Simulation summary

compound; theory; equilibrium volume V_0 within the random phase approximation (RPA) [Å^3/atom]; observed
ilmenite LiNbO3; the RPA on the volume (on PBEsol's orbitals); 11.08; volume = 11.26 Å³/atom (diffraction)